- TaW₂Mo₂ (Cm): EAM (force field) (remark: without LO-TO splitting) highest zone-center phonon frequency 243 cm⁻¹
- InAl₂Sb₂As (P3m1): LDA formation energy -0.18 eV per atom
- MgScS₂I (I-4m2), fixed MgScSe₂I cell: PET-MAD-S 1.6+D3(BJ) (machine-learned potential) lowest optical phonon at the zone centre (negative if imaginary) 36.11 cm⁻¹
- Ga₃AlAsP₂Sb (Aem2): PET-OMat-S (machine-learned potential) shear modulus (Hill average) 39.25 GPa, Young's modulus (Hill average) 97.41 GPa, highest zone-centre vibration of the computed cell 399.7 cm⁻¹, energy relative to the Pmm2 order -13.72 meV/atom
- Ni6Ge2P (P-62m), at 4 GPa: r²SCAN density of states within about 0.2 eV of the Fermi level 0.212 states/eV per atom
- ZnSnS₂ (Pm): MACE-MPA-0 (machine-learned potential) lowest optical phonon at the zone centre (negative if imaginary) 70.25 cm⁻¹
- ZrWO5 (I4mm): r²SCAN (remark: doubtful) hole mass (harmonic mean over directions) 1.551 m_e
- CoPdNi₂Ge₄ (Pm), +1.5% [100] uniaxial strain: PBEsol lattice constant a 5.552 Å, lattice constant b 3.322 Å, lattice constant c 5.930 Å, density 8.703 g/cm³, mean distance to the nearest neighbour 2.350 Å, shortest distance from Pd to its first shell of neighbours 2.412 Å
- CdHg3S3Se (Amm2): PBE+D3(BJ) (remark: doubtful: it includes the strain energy of another functional's geometry) formation energy -0.29 eV per atom
- ScAu₂ (I4/mmm): LDA density of states within about 0.2 eV of the Fermi level 0.345 states/eV per atom, mean Fermi velocity 5.826 10⁵ m/s
- rock-salt HfN (Fm-3m): TPSS volume 11.6 Å³ per atom [measured: volume 11.53 Å³/atom (diffraction)]
- Sc2GeSiO7 (Cm), +0.8% biaxial strain in the (010) plane: PBE volume 12.4 Å³ per atom
- MoCrO4 (Cmm2), -1% uniaxial strain along [100]: PBE lattice constant a 6.483 Å, lattice constant b 6.739 Å, lattice constant c 2.883 Å, density 5.589 g/cm³, mean distance to the nearest neighbour 1.941 Å, shortest distance from O to its first shell of neighbours 1.919 Å
- WMoSe₄, sheet: PBEsol mean distance to the nearest neighbour 2.520 Å, height between the outermost atoms 3.340 Å, lattice constant a 3.271 Å, lattice constant b 5.667 Å, mean distance from the Se site to its 3 nearest neighbours 2.521 Å
- TlGa₃AlAs₅ (R3m): BLYP+D3(BJ) volume 24.7 Å³ per atom
- CoSi₂ (P-3m1): PBE density 5.150 g/cm³, mean distance to the nearest neighbour 2.338 Å, lattice constant a 2.816 Å, lattice constant c 5.404 Å, mean distance from the Si site to its 3 nearest neighbours 2.338 Å [measured: CoSi2 (CaF2 type, Fm-3m): density 4.92 g/cm³]
- LiS (P-62m): PBEsol+D3 (remark: doubtful: it includes the strain energy of another functional's geometry) formation energy -1.03 eV per atom
- AlMo (Cmmm): PBE density 6.660 g/cm³, mean distance to the nearest neighbour 2.703 Å, lattice constant a 3.312 Å, lattice constant b 4.333 Å, lattice constant c 4.272 Å, mean distance from the Al site to its 14 nearest neighbours 2.894 Å
- HgSnS2 (R3m): r²SCAN (remark: doubtful) hole mass (harmonic mean over directions) 0.718 m_e
- ZrTe₂ (Pa-3): r²SCAN density 6.264 g/cm³, mean distance to the nearest neighbour 2.937 Å, lattice constant a 7.162 Å, mean distance from the Zr site to its 6 nearest neighbours 2.937 Å [measured: ZrTe2 (P-3m1): density 6.38 g/cm³]
- Li₅PH₂ (P4/mmm): PBE+D3(BJ) computed smallest direct gap 0.733 eV
- HfNiGe (F-43m), +1% biaxial strain in the (001) plane: PBE computed smallest direct gap 1.217 eV
- Cu2InAl3 (Fmm2): AM05 density of states within about 0.2 eV of the Fermi level 0.341 states/eV per atom
- ScFe₃Mn₃Sn₆ (P6mm), (0001) in-plane biaxial strain of +0.75%: PBE lattice constant a 5.447 Å, lattice constant c 8.926 Å, density 7.889 g/cm³, mean distance to the nearest neighbour 2.748 Å, shortest distance from Sn to its first shell of neighbours 2.705 Å, longest distance from Sn to its first shell of neighbours 3.034 Å
- ZnGeN₂ (R3m), fixed ZnSiN₂ cell: PBE+D3(BJ) bulk modulus 240 GPa
- HfZrP₂Br₂, sheet: PET-MAD-S 1.6 (machine-learned potential) formation energy -1.08 eV per atom
- InAlPSb (R3m), +1% biaxial strain in the (0001) plane: PBEsol volume 27.6 Å³ per atom
- Ba2ZrTiO6 (P4mm), +3% biaxial strain in the (001) plane, other dimensions held: rigid-ion Morse (force field) (remark: doubtful) energy relative to the unstrained cell 28.09 meV/atom, mean in-plane stress, positive in tension 9.999 GPa
- LuPdIn (P-62m), -1% biaxial strain in the (0001) plane: PBEsol volume 20.2 Å³ per atom
- Y₂Se₂Te (I-4m2): PET-MAD-S 1.6+D3(BJ) (machine-learned potential) volume 33.6 Å³ per atom
- AuAg₂Sn (Ama2): PBEsol computed band gap 0.00 eV
- PbSc₂TiO₆ (R32), 6 GPa: r²SCAN lattice constant a 5.532 Å, lattice constant c 13.87 Å, density 5.976 g/cm³, mean distance to the nearest neighbour 1.964 Å, shortest distance from O to its first shell of neighbours 1.829 Å, longest distance from O to its first shell of neighbours 1.994 Å